| Compound | Space group | Case | observed | Theory | Remark | Result |
|---|---|---|---|---|---|---|
| Au3 Cu4 In1 Sn4 | P4mm | - | - | PET-OMAD-S (machine-learned potential) | without LO-TO splitting | top optical phonon 185 cm-1 |
| ScInN2 | R-3m | - | - | PBEsol0 | - | calculated band gap 3.71 eV |
| C3 Mo1 Nb1 Ta1 | Imm2 | - | - | DFT (PBE) | - | density of states within about 0.2 eV of the Fermi level 0.413 states/eV per atom |
| Hf1 Se8 Zr3 | I4̄2m | - | - | HSEsol | - | calculated smallest direct gap 1.391 eV |
| As1 Ge1 Se1 | - | nanosheet, +2% in-plane uniaxial strain perpendicular to the shortest lattice vector | - | HSE06@PBE | - | electron affinity 3.67 eV |
| Al2 Lu1 O6 Sc1 | P3̄m1 | - | - | PET-OMat-S (machine-learned potential) | - | lowest optical phonon at the zone centre (negative if imaginary) 103.1 cm⁻¹ |
| β-gallium nitride | - | - | - | GFN1-xTB (tight binding) | - | energy relative to the wurtzite structure -10.80 meV/atom |
| GaAlP2 | Pm | Pm order with 56% unlike pairs | - | GFN1-xTB (tight binding) | - | energy relative to the Pm order with 44% unlike pairs -6.754 meV/atom |
| InGaNAs | R3m | - | - | DFT (PBE) | - | density 5.778 g/cm³; mean distance to the nearest neighbour 2.156 Å; lattice constant a 3.809 Å; lattice constant c 18.76 Å; mean distance from the N site to its 4 nearest neighbours 2.207 Å |
| hexagonal InGaO₃ | P6₃/mmc | - | - | DFT (PBEsol) | without LO-TO splitting | top optical phonon 648 cm-1 |
| IGZO (InGaZnO₄) | R3m | - | - | DFT (PBEsol) | doubtful | hole mass (harmonic mean over directions) 1.006 m_e |
| Ag1 Li3 | P6₃/mmc | - | - | DFT-LDA | doubtful | density of states within about 0.2 eV of the Fermi level 0.388 states/eV per atom |
| Fe2 K1 Sb2 | I4/mmm | in the unit cell of KFe₂As₂ | - | DFT (PBEsol) | - | mean distance to the nearest neighbour 2.615 Å; mean distance from the Sb site to its 4 nearest neighbours 2.474 Å |
| cesium peroxide (CsO) | Immm | -1% biaxial strain parallel to (100) | - | vdW-DF-C09 | - | energy relative to the unstrained cell 0.930 meV/atom; mean in-plane stress, positive in tension -0.661 GPa |
| Mn2 Pb3 Rh2 Sb1 | Pm | - | - | MACE-MPA-0 (machine-learned potential) | - | energy of formation -0.01 eV/atom |
| C5 Si4 Sn1 | I4̄m2 | +0.75% biaxial strain parallel to (100) | - | r2SCAN meta-GGA | - | calculated band gap 1.37 eV |
| Al1 In1 N6 Sc2 Y2 | P2/m | -4.5% biaxial strain parallel to (001) | - | mBJ | - | calculated band gap 1.23 eV |
| CuTaO3 | R-3c | - | - | PBE+U | doubtful | hole mass (harmonic mean over directions) 2.631 m_e |
| InSb3Se6 | R3m | - | - | vdW-DF-C09 | - | calculated band gap 0.23 eV |
| Ag1 As1 Mn1 S3 | Cc | - | - | MACE-MPA-0 (machine-learned potential) | not the ground state | energy of formation -0.27 eV/atom |
| H2 K1 O3 P1 S1 | Cm | - | - | DFT (PBE) | - | mean electron mass 0.46 m_e |
| Ga1 In1 N2 | P4̄m2 | - | In0.5Ga0.5N (alloy, wurtzite, P63mc): band gap 1.75 eV (film, 295 K, optical absorption) | HSE06 hybrid DFT | - | calculated smallest direct gap 1.441 eV |
| boron antimonide (BSb) | Fmm2 | - | - | rev-vdW-DF2 | doubtful | volume 23.0 Å³/atom |
| Al1 O6 Sc3 | R3 | - | - | DFT (PBE) | - | energy of formation -3.36 eV/atom |